Computed values

When BO4V (space group #82) is calculated with HSE, the theoretical smallest direct gap is 4.399 eV.
When O8Si3Sn (space group #65) (-2.4% [001] uniaxial strain, lateral dimensions fixed) is calculated with LDA, the energy relative to the unstrained cell is 10.85 meV/atom and the uniaxial stress, positive in tension is -16.68 GPa.
We ran GGA-PBEsol on the indium gallium aluminum nitride InGa2Al3N6 (space group #8) and found that its volume is 11.5 Å³/atom.
We ran GGA-PBE on intermetallic LuIn3 (space group #221) and found that its volume is 24.6 Å³/atom. When it is measured, the volume is 23.59 Å³/atom (diffraction).
We ran GGA-PBEsol on Ga6N5P (space group P3m1) (+3% biaxial strain in the (0001) plane) and found that its density of states within about 0.4 eV of the Fermi level is 0.039 states/eV per atom, its energy relative to the unstrained cell is 22.20 meV/atom and its mean in-plane stress, positive in tension is 8.970 GPa.
We ran HSE06@PBE on Ge3SSe3Sn (space group #6) (+3% [001] uniaxial strain, lateral dimensions fixed) and found that its theoretical smallest direct gap is 1.363 eV.
We ran GFN1-xTB (tight binding) on Mo4S5Se3 (space group #156) (+2% equibiaxial strain in (0001), other strain components zero) (remark: doubtful: it relaxed to a cell whose proportions differ from the given one's by over 8%) and found that its energy relative to the unstrained cell is 8.036 meV/atom and its mean in-plane stress, positive in tension is 3.309 GPa.
When the yttrium scandium gallium nitride YScGaN3 (space group #156) is calculated with GGA-PBE (remark: without LO-TO splitting), the highest zone-center phonon is 599 cm-1.
When Al2As2InP (space group #44) is calculated with WC (remark: doubtful: it includes the strain energy of another functional's geometry), the formation energy is -0.38 eV/atom.
When Hf2SSe (space group #44) is calculated with LDA, the volume is 17.4 Å³/atom.
We ran GGA-PBE on β-tin nitride (remark: doubtful: the gap is so narrow that the bands may be inverted) and found that its electron effective mass is 0.09 m_e.
We ran PBE+D3(BJ) on AgLiSe3Si (space group #9) (6 GPa) and found that its theoretical smallest direct gap is 0.473 eV.
When As2LiNaSe4 (space group #8) is calculated with GGA-PBEsol, the volume is 22.4 Å³/atom.
When PdRuSi (space group Amm2) is calculated with GGA-PBEsol, the volume is 13.7 Å³/atom.
When intermetallic Be15Hf6Co8 (space group #225) is calculated with GGA-PBE, the formation energy is -0.34 eV/atom.
We ran GFN1-xTB (tight binding) on B7N8Sc (space group #8) and found that its volume is 9.1 Å³/atom.